Computed values

Crystal  Space group  Method  Remark  Result  observed
Pd3Ge4  R-3m  MACE-MPA-0 (machine-learned potential)  -  Hill shear modulus 16.96 GPa; Young's modulus E in the Hill approximation 48.19 GPa; elastic modulus C11 107.1 GPa; elastic modulus C12 96.45 GPa; elastic modulus C13 83.99 GPa; elastic modulus C33 184.1 GPa  -
Y6RuSb2 (yttrium ruthenium antimonide)  No. 189  PET-MAD-S 1.6 (machine-learned potential)  -  Hill shear modulus 33.01 GPa; Young's modulus E in the Hill approximation 83.37 GPa; elastic modulus C11 99.96 GPa; elastic modulus C12 42.50 GPa; elastic modulus C13 39.87 GPa; elastic modulus C33 85.07 GPa  -
CaPbSn2O6 (calcium lead tin oxide)  No. 38  MACE-MPA-0 (machine-learned potential)  -  Hill shear modulus 31.82 GPa; Young's modulus E in the Hill approximation 83.66 GPa; polycrystalline Poisson's ratio ν (Hill average) 0.315  -
VRh2Ga  I4/mmm  MACE-MPA-0 (machine-learned potential)  -  Hill shear modulus 79.43 GPa; Young's modulus E in the Hill approximation 210.2 GPa; elastic modulus C11 264.6 GPa; elastic modulus C12 153.3 GPa; elastic modulus C13 167.7 GPa; elastic modulus C33 279.4 GPa  -
NiAgRuCu2Al5  No. 8  PET-OMat-S (machine-learned potential)  -  Hill shear modulus 49.37 GPa; Young's modulus E in the Hill approximation 130.2 GPa; maximum phonon frequency at Γ (simulation cell) 395.2 cm⁻¹; polycrystalline Poisson's ratio ν (Hill average) 0.318; polycrystalline longitudinal sound velocity 5.561 km/s; transverse wave speed cT in a polycrystalline solid 2.871 km/s  -
IrBiSb  P21/c  PET-OMat-S (machine-learned potential)  -  Hill shear modulus 48.89 GPa; Young's modulus E in the Hill approximation 126.6 GPa; polycrystalline Poisson's ratio ν (Hill average) 0.294; polycrystalline longitudinal sound velocity 3.749 km/s; transverse wave speed cT in a polycrystalline solid 2.024 km/s; Debye temperature derived from elastic moduli 232.3 K  -
Mn4Fe7RhSi4 (manganese iron rhodium silicide)  No. 215  PET-OMat-S (machine-learned potential)  -  Hill shear modulus 115.9 GPa; Young's modulus E in the Hill approximation 302.5 GPa; maximum phonon frequency at Γ (simulation cell) 397.0 cm⁻¹; polycrystalline Poisson's ratio ν (Hill average) 0.305; polycrystalline longitudinal sound velocity 7.332 km/s; transverse wave speed cT in a polycrystalline solid 3.882 km/s  -
In3P2As  No. 25  PET-OMat-S (machine-learned potential)  -  Hill shear modulus 29.39 GPa; Young's modulus E in the Hill approximation 74.64 GPa; polycrystalline Poisson's ratio ν (Hill average) 0.270; empirical Vickers hardness estimate 4.437 GPa; polycrystalline longitudinal sound velocity 4.386 km/s; transverse wave speed cT in a polycrystalline solid 2.462 km/s  -
Ti2VC3 (titanium vanadium carbide)  No. 139  GFN1-xTB (tight binding)  -  Hill shear modulus 126.1 GPa; Young's modulus E in the Hill approximation 325.8 GPa; elastic modulus C11 427.8 GPa; elastic modulus C12 193.8 GPa; elastic modulus C13 162.9 GPa; elastic modulus C33 454.0 GPa  -
BiSb3S6  No. 11  PET-OMat-S (machine-learned potential)  -  Hill shear modulus 13.55 GPa; Young's modulus E in the Hill approximation 33.70 GPa; polycrystalline Poisson's ratio ν (Hill average) 0.244  -
intermetallic Ag5Cu3  No. 25  EAM (force field)  -  Hill shear modulus 31.12 GPa; Young's modulus E in the Hill approximation 85.58 GPa; polycrystalline Poisson's ratio ν (Hill average) 0.375; polycrystalline longitudinal sound velocity 3.985 km/s; transverse wave speed cT in a polycrystalline solid 1.782 km/s; Debye temperature derived from elastic moduli 240.3 K  -
intermetallic Rh2Ir3Pt3  No. 21  MACE-MPA-0 (machine-learned potential)  -  Hill shear modulus 140.4 GPa; Young's modulus E in the Hill approximation 366.8 GPa; maximum phonon frequency at Γ (simulation cell) 214.9 cm⁻¹; formation energy referenced to the I4/mmm phases of RhPt3 and RhIr3 33.25 meV per atom; polycrystalline Poisson's ratio ν (Hill average) 0.306; polycrystalline longitudinal sound velocity 5.097 km/s  -
intermetallic MnPd3Au2Ni6  No. 25  MACE-MPA-0 (machine-learned potential)  -  Hill shear modulus 35.09 GPa; Young's modulus E in the Hill approximation 97.99 GPa; maximum phonon frequency at Γ (simulation cell) 252.3 cm⁻¹; formation energy referenced to the Pmm2 phases of MnPd5Ni6 and MnAu5Ni6 3.930 meV per atom; polycrystalline Poisson's ratio ν (Hill average) 0.396; polycrystalline longitudinal sound velocity 4.238 km/s  -
Ba2P  Fd-3m  PET-OMAD-S (machine-learned potential)  -  Hill shear modulus 24.63 GPa; Young's modulus E in the Hill approximation 57.58 GPa; elastic modulus C11 73.22 GPa; elastic modulus C12 6.90 GPa; elastic modulus C44 20.15 GPa; polycrystalline Poisson's ratio ν (Hill average) 0.169  -
Ti2HgCl4  C2/m  BEEF-vdW  doubtful: it relaxed to a cell whose proportions differ from the given one's by over 8%  Hill shear modulus 8.64 GPa; Young's modulus E in the Hill approximation 21.57 GPa; polycrystalline Poisson's ratio ν (Hill average) 0.248  -
Ge5S2Se2Te  No. 160  PET-OMat-S (machine-learned potential)  -  Hill shear modulus 19.68 GPa; Young's modulus E in the Hill approximation 49.55 GPa; elastic modulus C11 80.01 GPa; elastic modulus C12 24.92 GPa; elastic modulus C13 25.41 GPa; elastic modulus C33 31.58 GPa  -
CaPb2SnTe2S2  No. 10  DFT-r2SCAN  -  Hill shear modulus 28.48 GPa; Young's modulus E in the Hill approximation 71.45 GPa; polycrystalline Poisson's ratio ν (Hill average) 0.255; polycrystalline longitudinal sound velocity 3.738 km/s; transverse wave speed cT in a polycrystalline solid 2.145 km/s; Debye temperature derived from elastic moduli 228.5 K  -
V4Fe3CoPt2Ni6  No. 5  MACE-MPA-0 (machine-learned potential)  -  Hill shear modulus 90.84 GPa; Young's modulus E in the Hill approximation 237.0 GPa; maximum phonon frequency at Γ (simulation cell) 287.5 cm⁻¹; formation energy referenced to the I4mm phases of V2Fe2PtNi3 and V2Co2PtNi3 -3.621 meV per atom; polycrystalline Poisson's ratio ν (Hill average) 0.305; polycrystalline longitudinal sound velocity 5.704 km/s  -
Sr2CuAsO  P21/m  MACE-MPA-0 (machine-learned potential)  -  Hill shear modulus 32.06 GPa; Young's modulus E in the Hill approximation 80.40 GPa; maximum phonon frequency at Γ (simulation cell) 411.6 cm⁻¹; polycrystalline Poisson's ratio ν (Hill average) 0.254; polycrystalline longitudinal sound velocity 4.377 km/s; transverse wave speed cT in a polycrystalline solid 2.514 km/s  -
BaSrAl4S8 (barium strontium aluminum sulfide)  No. 21  PET-MAD-S 1.6 (machine-learned potential)  -  Hill shear modulus 22.67 GPa; Young's modulus E in the Hill approximation 56.78 GPa; maximum phonon frequency at Γ (simulation cell) 526.7 cm⁻¹; formation energy referenced to the Cccm phases of BaAl2S4 and SrAl2S4 1.863 meV per atom; polycrystalline Poisson's ratio ν (Hill average) 0.253; polycrystalline longitudinal sound velocity 4.927 km/s  -
Si5Ge3N16  No. 2  PET-OMat-S (machine-learned potential)  -  Hill shear modulus 292.7 GPa; Young's modulus E in the Hill approximation 654.4 GPa; maximum phonon frequency at Γ (simulation cell) 1011 cm⁻¹; formation energy referenced to the Pa-3 phases of SiN2 and GeN2 23.01 meV per atom; polycrystalline Poisson's ratio ν (Hill average) 0.118; polycrystalline longitudinal sound velocity 11.56 km/s  -
Co3NiCu3  Imm2  PET-OMat-S (machine-learned potential)  -  Hill shear modulus 73.90 GPa; Young's modulus E in the Hill approximation 193.6 GPa; polycrystalline Poisson's ratio ν (Hill average) 0.310; polycrystalline longitudinal sound velocity 5.460 km/s; transverse wave speed cT in a polycrystalline solid 2.866 km/s; Debye temperature derived from elastic moduli 426.1 K  -
Mg3InO (magnesium indium oxide)  No. 221  SevenNet-0 (machine-learned potential)  -  Hill shear modulus 32.69 GPa; Young's modulus E in the Hill approximation 79.78 GPa; elastic modulus C11 92.66 GPa; elastic modulus C12 24.93 GPa; elastic modulus C44 31.94 GPa; maximum phonon frequency at Γ (simulation cell) 282.5 cm⁻¹  -
intermetallic Ag21Al2Sn  No. 71  MACE-MPA-0 (machine-learned potential)  -  Hill shear modulus 22.64 GPa; Young's modulus E in the Hill approximation 61.92 GPa; maximum phonon frequency at Γ (simulation cell) 167.8 cm⁻¹; formation energy referenced to the Fm-3m phases of Ag7Al and Ag7Sn -3.198 meV per atom; polycrystalline Poisson's ratio ν (Hill average) 0.368; polycrystalline longitudinal sound velocity 3.398 km/s  -
Ca3Cu7Mg2  R-3m  MACE-MPA-0 (machine-learned potential)  -  Hill shear modulus 22.16 GPa; Young's modulus E in the Hill approximation 58.70 GPa; elastic modulus C11 89.88 GPa; elastic modulus C12 39.80 GPa; elastic modulus C13 34.82 GPa; elastic modulus C33 104.1 GPa  -
Cd5S3SeTe  No. 44  Stillinger-Weber (force field)  -  Hill shear modulus 32.44 GPa; Young's modulus E in the Hill approximation 81.34 GPa; polycrystalline Poisson's ratio ν (Hill average) 0.254; polycrystalline longitudinal sound velocity 4.303 km/s; transverse wave speed cT in a polycrystalline solid 2.472 km/s; Debye temperature derived from elastic moduli 272.3 K  -
Ga3AlN3As  No. 6  DFT-PBEsol  -  Hill shear modulus 68.87 GPa; Young's modulus E in the Hill approximation 177.1 GPa; polycrystalline Poisson's ratio ν (Hill average) 0.285; empirical Vickers hardness estimate 10.40 GPa; polycrystalline longitudinal sound velocity 6.502 km/s; transverse wave speed cT in a polycrystalline solid 3.562 km/s  -
BaZrO3 (barium zirconium oxide)  No. 140  DFT-HSE06  doubtful: two programs disagree under PBEsol  Hill shear modulus 97.53 GPa; Young's modulus E in the Hill approximation 243.3 GPa; elastic modulus C44 86.72 GPa; polycrystalline Poisson's ratio ν (Hill average) 0.247; polycrystalline longitudinal sound velocity 6.825 km/s; transverse wave speed cT in a polycrystalline solid 3.955 km/s  BaZrO3 (Pm-3m): shear modulus 97.2 GPa (polycrystal, 96% dense, 298 K), Young's modulus 243 GPa, Poisson's ratio 0.237 (polycrystal, 96% dense, 298 K)
Ti2PtSi2 (titanium platinum silicide)  No. 127  PET-MAD-S 1.6 (machine-learned potential)  -  Hill shear modulus 93.49 GPa; Young's modulus E in the Hill approximation 233.6 GPa; elastic modulus C11 320.0 GPa; elastic modulus C12 94.19 GPa; elastic modulus C13 113.5 GPa; elastic modulus C33 171.4 GPa  -
intermetallic SrPd2Ga3  No. 191  SevenNet-0 (machine-learned potential)  -  Hill shear modulus 22.26 GPa; Young's modulus E in the Hill approximation 60.84 GPa; elastic modulus C11 90.71 GPa; elastic modulus C12 51.93 GPa; elastic modulus C13 70.66 GPa; elastic modulus C33 155.9 GPa  -
La2FeAlC (lanthanum iron aluminum carbide)  No. 123  DFT-HSE06  doubtful  Hill shear modulus 41.13 GPa; Young's modulus E in the Hill approximation 103.4 GPa; elastic modulus C11 142.7 GPa; elastic modulus C12 26.26 GPa; elastic modulus C13 36.82 GPa; elastic modulus C33 153.6 GPa  -
Bi5Sb7 (bismuth antimonide)  No. 8  DFT-PBEsol  -  Hill shear modulus 22.13 GPa; Young's modulus E in the Hill approximation 56.26 GPa; polycrystalline Poisson's ratio ν (Hill average) 0.271; polycrystalline longitudinal sound velocity 2.927 km/s; transverse wave speed cT in a polycrystalline solid 1.641 km/s; Debye temperature derived from elastic moduli 171.4 K  -